Task: estimate the DFT-LDA result for tetragonal RuIrGa2 (No. 123) (lattice fixed to that of RuNiGa2).
Answer: mean distance to the nearest neighbour 2.513 Å and mean distance from the Ir site to its 14 nearest neighbours 2.707 Å

Experiment gives NiO (Fm-3m) a shear modulus of 84 GPa (298 K, fully dense), a Young's modulus of 231.9 GPa (single crystal, 298 K), a C11 of 271 GPa (298 K, ultrasonic), a C12 of 125 GPa (NaCl-type, 296 K), a C44 of 105 GPa (NaCl-type, 296 K) and a Poisson's ratio of 0.28 (single crystal, 298 K).
Q: What does rigid-ion Morse (force field) give for NiO (Fm-3m) (remark: not the ground state)?
A: The shear modulus (Hill average) is 116.0 GPa, the Young's modulus (Hill average) is 290.1 GPa, the elastic constant C11 is 346.6 GPa, the elastic constant C12 is 116.8 GPa, the elastic constant C44 is 116.8 GPa and the Poisson's ratio (Hill average) is 0.250.

Task: estimate the DFT (PBE) result for a sheet of ordered Mg0.5Zn0.5Br2.
Answer: electron affinity 3.27 eV

Task: estimate the GFN1-xTB (tight binding) result for monoclinic ordered Ge0.2Si0.8 (No. 8) ((100) biaxial strain, ε = +1%).
Answer: volume 22.7 Å³ per atom

Q: What does DFT-LDA give for FeOCl-type titanium nitride bromide ((001) biaxial strain, ε = +0.75%)?
A: The lowest optical phonon at the zone centre (negative if imaginary) is 75.27 cm⁻¹.

Q: What does DFT (PBE) give for monoclinic PbGe5 (No. 12) (+3% uniaxial deformation along [100])?
A: The volume is 27.1 Å³ per atom.

Q: What does PET-OMAD-S (machine-learned potential) give for monoclinic ordered Ge0.1875Si0.8125 (No. 8) ((001) biaxial strain, ε = -0.8%)?
A: The energy relative to the unstrained cell is 1.319 meV/atom and the mean in-plane stress, positive in tension is -1.280 GPa.

Task: estimate the AM05 result for rhombohedral tin triphosphide (No. 166) (P = 2 GPa).
Answer: density of states within about 0.2 eV of the Fermi level 0.226 states/eV per atom

Q: What does DFT (PBEsol) give for rhombohedral SrAl2HfO6 (No. 155)?
A: The lattice constant a is 5.253 Å, the lattice constant c is 12.73 Å, the density is 6.816 g/cm³, the mean distance to the nearest neighbour is 1.953 Å, the shortest distance from O to its first shell of neighbours is 1.852 Å and the longest distance from O to its first shell of neighbours is 2.049 Å.

Q: What does GFN1-xTB (tight binding) give for monoclinic Ga4SnO8 (No. 12) ((100) biaxial strain, ε = +4.5%)?
A: The energy relative to the unstrained cell is 31.97 meV/atom and the mean in-plane stress, positive in tension is 9.355 GPa.

Task: estimate the PET-OMat-S (machine-learned potential) result for tetragonal tantalum tetratelluride (No. 124).
Answer: bulk modulus 31 GPa

Q: What does DFT (PBE) give for TiWO5 (Pmn21)?
A: The lattice constant a is 3.814 Å, the lattice constant b is 3.918 Å, the lattice constant c is 12.69 Å, the density is 5.458 g/cm³, the mean distance to the nearest neighbour is 1.817 Å and the shortest distance from W to its first shell of neighbours is 1.775 Å.

Q: What does DFT (PBEsol) give for rhombohedral BaPtO2 (No. 166) (remark: doubtful: it includes the strain energy of another functional's geometry)?
A: The formation energy is -1.34 eV per atom.

Q: What does HSE06+SOC give for trigonal ordered Mg0.5Zn0.5Se (No. 156) (uniaxial [1-100] strain of +1%, laterally clamped)?
A: The calculated smallest direct gap is 2.441 eV.

Q: What does HSE06@PBE give for tetragonal NaAgO (No. 139) (+1% uniaxial deformation along [001])?
A: The calculated band gap is 2.36 eV.

In the lab, Nb2O5 (C2/c) shows a volume of 11.91 Å³/atom (diffraction).
Q: What does MACE-MPA-0+D3(BJ) (machine-learned potential) give for orthorhombic niobium pentoxide (No. 59)?
A: The volume is 14.5 Å³ per atom.